Calculated properties

We ran DFT-PBEsol on polar o-ZrO2 co-doped on the cation sublattice with Y (3.12%) and Ta (3.12%) (stress-free, one quasi-random Zr30YTaO64 cell) (remark: not checked against measurements) and found that its lattice parameter a is 5.260 angstrom, its b-axis length is 5.055 angstrom and its unit-cell dimension along the c axis is 5.075 angstrom. We ran DFT (LDA) on Pca2_1 ZrO2:(Al,Y) with 3.12% Al and 3.12% Y on the cation sublattice and 1.56% charge-compensating V_O on the O sublattice (stress-free, one quasi-random Zr30AlYO63 cell) (remark: not checked against measurements) and found that its lattice parameter a is 5.213 angstrom, its b-axis length is 5.025 angstrom and its unit-cell dimension along the c axis is 5.048 angstrom. When indium-doped wurtzite GaN (4.17% of cation sites) (stress-free, one quasi-random Ga46In2N48 cell) is calculated with hybrid DFT (HSE06) (remark: not checked against measurements), the lattice parameter a is 3.199 angstrom and the unit-cell dimension along the c axis is 5.200 angstrom. When the 8-formula-unit perovskite SrTiO3 cell containing 1 Y and 1 Nb in place of Ti atoms (lowest arrangement found, stress-free, space group P1, pseudocubic axes a ≤ b ≤ c) is calculated with DFT-PBEsol (remark: not checked against measurements), the lattice parameter a is 3.955 angstrom, the cell length b is 3.960 angstrom, the length of lattice vector c is 3.961 angstrom, the volume per f.u. is 62.04 Å3, the average cation–anion–cation bond angle between linked octahedra is 162.7 degrees and the largest cell-angle deviation Δθ_max from 90° is 0.1 degrees. We ran DFT (r2SCAN) on molybdenum phosphide (P-6m2, hexagonal) and found that its lattice parameter a is 3.2352 angstrom and its length of lattice vector c is 3.1813 angstrom. When it is measured, a = 3.223, c = 3.191 Å (WC type). When Pca2₁ ZrO2 with 6.25% Y on cation sites, compensated by vacancies on 1.56% of O sites ((111) film at -1% biaxial strain, one quasi-random Zr30Y2O63 cell) is calculated with DFT-PBEsol (remark: not checked against measurements), the lattice parameter a is 5.238 angstrom, the b-axis length is 5.049 angstrom and the unit-cell dimension along the c axis is 5.092 angstrom. We ran r2SCAN+rVV10 on layered hexagonal (held flat) Al0.67Sc0.33N with La on 8.33% of the cation sites (clamped to the wurtzite phase's (0001) plane at +2% biaxial strain, one quasi-random Al28Sc16La4N48 cell) (remark: not checked against measurements) and found that its lattice parameter a is 3.396 angstrom and its unit-cell dimension along the c axis is 4.586 angstrom. We ran DFT (r2SCAN) on layered hexagonal (held flat) AlN with Ca on 8.33% of the cation sites and Si on 8.33% of the cation sites (stress-free, one quasi-random Al40Ca4Si4N48 cell) (remark: not checked against measurements) and found that its lattice parameter a is 3.344 angstrom and its unit-cell dimension along the c axis is 4.187 angstrom. We ran DFT-PBEsol on Pca2_1 HfO2:(Y,Ti) with 6.25% Y and 3.12% Ti on the cation sublattice and 1.56% charge-compensating V_O on the O sublattice (stress-free, one quasi-random Hf29Y2TiO63 cell) (remark: not checked against measurements) and found that its lattice parameter a is 5.227 angstrom, its b-axis length is 5.038 angstrom and its unit-cell dimension along the c axis is 5.067 angstrom. We ran DFT (LDA) on polar Pca2₁ HfO2 with cation-site Ta and anion-site N fractions of 12.5% and 6.25% respectively (stress-free, one quasi-random Hf28Ta4O60N4 cell) (remark: not checked against measurements) and found that its lattice parameter a is 5.171 angstrom, its b-axis length is 4.959 angstrom and its unit-cell dimension along the c axis is 4.992 angstrom. We ran DFT (r2SCAN) on BaAu5 (P6/mmm, hexagonal) and found that its lattice parameter a is 5.840 angstrom and its length of lattice vector c is 4.524 angstrom. Experiment gives it a = 5.69, c = 4.54 Å (CaZn5 type). When NaCl-type MgO (stress-free, space group Fm-3m, pseudocubic axes a ≤ b ≤ c) is calculated with DFT-PBEsol, the lattice parameter a is 4.211 angstrom, the cell length b is 4.211 angstrom, the length of lattice vector c is 4.211 angstrom and the volume per f.u. is 18.66 Å3. We ran r2SCAN+rVV10 on zinc blende AlN with Mg on 25% of the cation sites and Ta on 12.5% of the cation sites (stress-free, one quasi-random Al30Mg12Ta6N48 cell) (remark: not checked against measurements) and found that its lattice parameter a is 4.505 angstrom. When wurtzite-structure AlN containing 16.7 at.% calcium and 16.7 at.% titanium relative to total cations ((0001) film at -1% biaxial strain, one quasi-random Al32Ca8Ti8N48 cell) is calculated with DFT-PBEsol (remark: not checked against measurements), the lattice parameter a is 3.222 angstrom and the unit-cell dimension along the c axis is 5.141 angstrom. We ran DFT (LDA) on GaN in the NaCl (B1) structure containing 4.17% calcium and 2.08% niobium on the metal sites (stress-free, one quasi-random Ga45Ca2NbN48 cell) (remark: not checked against measurements) and found that its lattice parameter a is 4.218 angstrom. When Pca2₁ Hf0.5Zr0.5O2 with 6.25% Dy on cation sites, compensated by vacancies on 1.56% of O sites (stress-free, one quasi-random Hf15Zr15Dy2O63 cell) is calculated with hybrid DFT (HSE06) (remark: not checked against measurements), the lattice parameter a is 5.271 angstrom, the b-axis length is 5.063 angstrom and the unit-cell dimension along the c axis is 5.102 angstrom. We ran DFT-PBEsol on polar orthorhombic (Pca21) ZrO2 with La on 6.25% of the cation sites, Gd on 6.25% of the cation sites and compensating vacancies on 3.12% of the O sites (stress-free, one quasi-random Zr28La2Gd2O62 cell) (remark: not checked against measurements; the polar phase is strongly distorted) and found that its lattice parameter a is 5.251 angstrom, its b-axis length is 5.123 angstrom and its unit-cell dimension along the c axis is 5.157 angstrom. When layered hexagonal (held flat) AlN with Zn on 18.8% of the cation sites and compensating vacancies on 6.25% of the N sites (stress-free, one quasi-random Al39Zn9N45 cell) is calculated with r2SCAN+rVV10 (remark: not checked against measurements), the lattice parameter a is 3.332 angstrom and the unit-cell dimension along the c axis is 4.183 angstrom. When wurtzite GaN with B on 16.7% of the cation sites (stress-free, one quasi-random Ga40B8N48 cell) is calculated with hybrid DFT (HSE06) (remark: not checked against measurements), the lattice parameter a is 3.075 angstrom and the unit-cell dimension along the c axis is 5.043 angstrom. We ran r2SCAN+rVV10 on wurtzite-structure GaN containing 2.08 at.% lithium and 4.17 at.% titanium relative to total cations (stress-free, one quasi-random Ga45Ti2LiN48 cell) (remark: not checked against measurements) and found that its lattice parameter a is 3.183 angstrom and its unit-cell dimension along the c axis is 5.171 angstrom. We ran DFT (LDA) on a SrTiO3–CaZrO3 perovskite superlattice with (111) orientation (2 and 2 cation planes in turn, stress-free, space group R3, pseudocubic axes a ≤ b ≤ c) (remark: not checked against measurements) and found that its lattice parameter a is 3.933 angstrom, its cell length b is 3.933 angstrom, its length of lattice vector c is 3.933 angstrom, its volume per f.u. is 60.81 Å3, its average cation–anion–cation bond angle between linked octahedra is 155.5 degrees and its largest cell-angle deviation Δθ_max from 90° is 0.7 degrees. We ran DFT (r2SCAN) on Sc2Ir (Fd-3m, cubic) and found that its lattice parameter a is 12.271 angstrom. We ran DFT (r2SCAN) on lutetium-doped wurtzite AlN (16.7% of cation sites) ((0001) film at +2% biaxial strain, one quasi-random Al40Lu8N48 cell) (remark: not checked against measurements) and found that its lattice parameter a is 3.276 angstrom and its unit-cell dimension along the c axis is 4.970 angstrom. We ran DFT (LDA) on the 8-formula-unit perovskite SrTiO3 cell containing 1 Mg and 2 Ta in place of Ti atoms (lowest arrangement found, stress-free, space group P4, pseudocubic axes a ≤ b ≤ c) (remark: not checked against measurements) and found that its lattice parameter a is 3.869 angstrom, its cell length b is 3.869 angstrom, its length of lattice vector c is 3.930 angstrom, its volume per f.u. is 58.83 Å3 and its average cation–anion–cation bond angle between linked octahedra is 169.4 degrees. We ran DFT (LDA) on Ba2TiO4 in the Ruddlesden-Popper structure ((001) film at -2% biaxial strain, space group I4/mmm, the ideal Ruddlesden-Popper cell's axes a ≤ b) (remark: not checked against measurements) and found that its lattice parameter a is 3.865 angstrom, its cell length b is 3.865 angstrom, its length of lattice vector c is 13.300 angstrom, its volume per f.u. is 99.32 Å3 and its average cation–anion–cation bond angle between linked octahedra is 180.0 degrees. When polar orthorhombic (Pca21) ZrO2 with Sr on 6.25% of the cation sites and compensating vacancies on 3.12% of the O sites ((001) film at +2% biaxial strain, one quasi-random Zr30Sr2O62 cell) is calculated with DFT-PBEsol (remark: not checked against measurements), the lattice parameter a is 5.384 angstrom, the b-axis length is 5.158 angstrom and the unit-cell dimension along the c axis is 5.060 angstrom. When La2Ni3 (Cmce, orthorhombic) (axes a < c < b) is calculated with DFT (r2SCAN), the lattice parameter a is 4.961 angstrom, the b-axis length is 9.640 angstrom and the length of lattice vector c is 7.929 angstrom. When La2Ni3 (Cmce) is measured, a = 5.114, b = 9.732, c = 7.907 Å (diffraction, on the paper's own axes). We ran DFT (LDA) on polar Pca2₁ ZrO2 with cation-site Sc and anion-site F fractions of 6.25% and 3.12% respectively (stress-free, one quasi-random Zr30Sc2O62F2 cell) (remark: not checked against measurements) and found that its lattice parameter a is 5.209 angstrom, its b-axis length is 5.013 angstrom and its unit-cell dimension along the c axis is 5.034 angstrom. We ran DFT (LDA) on Ruddlesden-Popper-type Sr2TiO4 with barium substituting for 1 of the strontium atoms in 4 formula units (stress-free, space group P4mm, the ideal Ruddlesden-Popper cell's axes a ≤ b) (remark: not checked against measurements) and found that its lattice parameter a is 3.849 angstrom, its cell length b is 3.849 angstrom, its length of lattice vector c is 12.473 angstrom, its volume per f.u. is 92.42 Å3 and its average cation–anion–cation bond angle between linked octahedra is 179.2 degrees. We ran DFT (r2SCAN) on hcp hafnium (P63/mmc, hexagonal) and found that its lattice parameter a is 3.199 angstrom and its length of lattice vector c is 5.046 angstrom. Experiment gives Hf (P63/mmc) a = 3.188, c = 5.044 Å (hcp (A3), 293 K). We ran r2SCAN+rVV10 on perovskite SrTiO3 with 4 Ca for Sr in 8 formula units (one quasi-random cell, (001) film clamped to the lattice of SrVO3, space group Pm, pseudocubic axes a ≤ b) (remark: not checked against measurements; for one orientation of the dopants) and found that its lattice parameter a is 3.818 angstrom, its cell length b is 3.818 angstrom, its length of lattice vector c is 3.905 angstrom and its volume per f.u. is 56.94 Å3. We ran DFT-PBEsol on polar orthorhombic (Pca21) ZrO2 with Ti on 6.25% of the cation sites ((111) film at -3% biaxial strain, one quasi-random Zr30Ti2O64 cell) (remark: not checked against measurements) and found that its lattice parameter a is 5.177 angstrom, its b-axis length is 4.978 angstrom and its unit-cell dimension along the c axis is 5.005 angstrom.